- ScAlN2 (space group P3m1): DFT-HSE06 calculated E_gap 4.39 eV
- Zn3S2Se (space group I-4m2, No. 119): GLLB-SC harmonic average of the effective mass of holes over crystal directions 0.383 m₀
- PbFI, 2D form, +0.75% biaxial strain in its plane: vdW-DF-cx electron affinity (EA) 4.30 eV
- ordered ZnS0.5Se0.5 (space group P-4m2, No. 115), +2.25% biaxial strain in the (001) plane: Stillinger-Weber (force field) strain-induced change in total energy 6.713 meV per atom, avg. in-plane stress (+ = tension) 2.210 GPa
- Sn2SbI (space group P-6m2): DFT (LDA) calculated E_gap 0.00 eV
- ZrC (space group P63/mmc): DFT-r2SCAN compression modulus 227 GPa [expt.: ZrC (Fm-3m): bulk modulus = 226 GPa (initial value from lattice parameter compression, shock-based marker pressure scale, high-pressure X-ray diffraction)]
- rutile germanium dioxide (space group P42/mnm, No. 136), at 6 GPa: DFT-PBEsol average volume per atom 9.2 Å3/atom [expt.: GeO2 (P42/mnm) at ambient pressure: volume = 9.26 Å³/atom (diffraction)]
- AgAl4 (space group P-6m2, No. 187), -1% biaxial strain in the (11-20) plane: DFT-PBEsol density of states N(E) averaged over approximately E_F ± 0.2 eV 0.370 states/eV per atom, strain-induced change in total energy 1.486 meV per atom, avg. in-plane stress (+ = tension) -1.573 GPa
- HfPtSe4 (space group P2/m), +1% biaxial strain in the (100) plane: PET-OMat-S+D3(BJ) (machine-learned potential) strain-induced change in total energy 1.566 meV per atom, avg. in-plane stress (+ = tension) 1.084 GPa
- Ge2SbScTe5 (space group P3m1), -1% uniaxial strain along [1-100]: GLLB-SC calculated E_gap 0.67 eV
- ordered W0.5Mo0.5S2 (space group Pm, No. 6), -1% biaxial strain in the (001) plane: GFN1-xTB (tight binding) average volume per atom 16.9 Å3/atom
- KNi2In9 (space group P6/mmm), -1% biaxial strain in the (11-20) plane: DFT-PBE density of states N(E) averaged over approximately E_F ± 0.4 eV 0.344 states/eV per atom
- InGaSeTe (space group R3m), +3% biaxial strain in the (0001) plane, other dimensions held: HSE06@PBE (remark: doubtful: the gap is so narrow that the bands may be crossed or inverted) calculated E_gap 0.05 eV
- Cu2ScAlO4 (space group P-3m1, No. 164), on the lattice of Cu2GaAlO4: GW (G0W0 from PBE) calculated min. direct gap 3.204 eV
- calcium titanate-type magnesium aluminate: MACE-MPA-0 (machine-learned potential) formation energy per atom -3.02 eV/atom [expt.: MgAl2O4 (spinel, Fd-3m): formation enthalpy = -552.8 kcal/mol (298 K)]
- ordered Si0.5Ge0.25Sn0.25 (space group P-4m2, No. 115), -3% uniaxial strain along [001]: DFT (LDA) (remark: without LO-TO splitting) top zone-centre optical mode 372 1/cm
- lead zirconate (PbZrO3) (space group Amm2, No. 38): vdW-DF-cx average volume per atom 14.5 Å3/atom [expt.: volume = 14.36 Å³/atom (diffraction)]
- Y2CuO4 (space group I4/mmm, No. 139), on the lattice of Y2AgO4: DFT-PBEsol (remark: doubtful) density of states N(E) averaged over approximately E_F ± 0.2 eV 0.148 states/eV per atom
- Ti2N2O (space group Cmc21, No. 36): DFT-PBEsol calculated E_gap 2.10 eV
- rock-salt titanium nitride, +2.25% biaxial strain in the (001) plane, other dimensions held: MEAM (force field) frequency of the lowest Γ-point optical mode (negative values denote imaginary frequencies) 403.4 1/cm
- WRuIrCo (space group Pmmm, No. 47): DFT (LDA) average volume per atom 12.9 Å3/atom
- CuInAsCl (space group I212121), +2% biaxial strain in the (100) plane, other dimensions held: DFT (LDA) strain-induced change in total energy 5.729 meV per atom, avg. in-plane stress (+ = tension) 1.855 GPa
- Li2GaAlO4 (space group C2/m), +2% biaxial strain in the (001) plane, other dimensions held: PBE0@PBE calculated min. direct gap 6.851 eV
- WCo (space group P-6m2, No. 187): DFT-PBEsol compression modulus 284 GPa